First-principles data

GaSe, sheet, +0.5% uniaxial strain along a shortest lattice vector by PBE (remark: without LO-TO splitting) => highest zone-center phonon frequency 293 cm⁻¹
cubic ZnSe by Stillinger-Weber (force field) (remark: without LO-TO splitting) => highest zone-center phonon frequency 338 cm⁻¹ [lab value: highest zone-centre phonon 205 cm⁻¹ (zinc blende, powder, 300 K, Raman scattering)]
In1 Se1, free-standing 2D crystal by LDA (remark: without LO-TO splitting) => highest zone-center phonon frequency 232 cm⁻¹
Mg1 N2 Sn1 in P3m1, trigonal by PBEsol (remark: without LO-TO splitting) => highest zone-center phonon frequency 662 cm⁻¹
chalcopyrite CuInTe2 by PBE+D3 (remark: without LO-TO splitting) => highest zone-center phonon frequency 200 cm⁻¹
Bi1 Ga1 In1 P1 in Pmm2, orthorhombic by PET-OMat-S (machine-learned potential) (remark: without LO-TO splitting) => highest zone-center phonon frequency 276 cm⁻¹
Cd1 S2 Se2 Zn3 in R3m, rhombohedral, -1.2% biaxial strain in the (11-20) plane by PBEsol (remark: without LO-TO splitting) => highest zone-center phonon frequency 338 cm⁻¹
B2 CoGa in Pm-3m by r²SCAN (remark: without LO-TO splitting) => highest zone-center phonon frequency 244 cm⁻¹
ScAl3N4 in Pm-3m, at 12 GPa by PW91 (remark: without LO-TO splitting) => highest zone-center phonon frequency 743 cm⁻¹
Al1 Lu2 O6 Ti1 in Fm-3m, cubic by SevenNet-l3i5 (machine-learned potential) (remark: without LO-TO splitting) => highest zone-center phonon frequency 922 cm⁻¹
Sn2LaTaO6 in R-3 by MACE-MPA-0+D3(BJ) (machine-learned potential) (remark: without LO-TO splitting) => highest zone-center phonon frequency 744 cm⁻¹
rock-salt NaCl in Fm-3m, cubic by PBEsol (remark: without LO-TO splitting) => highest zone-center phonon frequency 171 cm⁻¹ [lab value: NaCl (Fm-3m): highest zone-centre phonon 164 cm⁻¹ (film, far-infrared transmission)]